Computed values

Crystal & Symmetry & Functional & Result & measured \\
\hline
Ti$_{3}$Os & Pm$\bar{3}$n & DFT-r2SCAN & cell volume per atom 16 Å³ per atom & - \\
Si$_{3}$As$_{4}$ & P$\bar{4}$3m & DFT-r2SCAN & ρ 4.22 g/cm^3; crystal binding energy relative to isolated atoms 3.69 eV/atom & - \\
Lu9Al7O24 & R-3c & DFT-HSE06 & cell volume per atom 12 Å³ per atom & - \\
LaPtSn & P$\bar{6}$2m & DFT-r2SCAN & cell volume per atom 24 Å³ per atom & LaPtSn (Pnma): volume 23.63 Å³/atom (diffraction) \\
Cr$_{4}$O$_{5}$(OH)$_{3}$ & Cm & r2SCAN+U & max. atomic moment 2.35 Bohr magnetons; net magnetization 1.05 T; absolute value of the spin polarization at E$_{F}$ 100 %; lowest energy among non-FM spin configurations, referenced to FM 7 meV per magnetic atom & - \\
Pb3Zn3V2TeO14 & P321 & r2SCAN+rVV10 & calculated E$_{g}$^dir 3.63 eV & - \\
TlAuF$_{4}$ & P4/mbm & DFT-r2SCAN & cell volume per atom 18 Å³ per atom & - \\
LuPaO$_{4}$ & I4$_{1}$/amd & DFT-r2SCAN & calculated bandgap energy 2.9 eV & - \\
CuNiO(PO$_{4}$) & C2/m & DFT-r2SCAN & max. atomic moment 1.12 Bohr magnetons; net magnetization 0.00 T; lowest energy among non-FM spin configurations, referenced to FM -32 meV per magnetic atom & - \\
Li$_{3}$Ni$_{4}$MnO$_{8}$ & P$\bar{1}$ & DFT-r2SCAN & cell volume per atom 9 Å³ per atom & - \\
RbFeO$_{2}$ & Fd$\bar{3}$m & r2SCAN+U & ρ 3.78 g/cm^3; energy above the convex hull of competing phases 85 meV per atom & - \\
Ca2Ni3Be & R-3m & DFT-r2SCAN & formation energy from the elements -0.1 eV/atom & - \\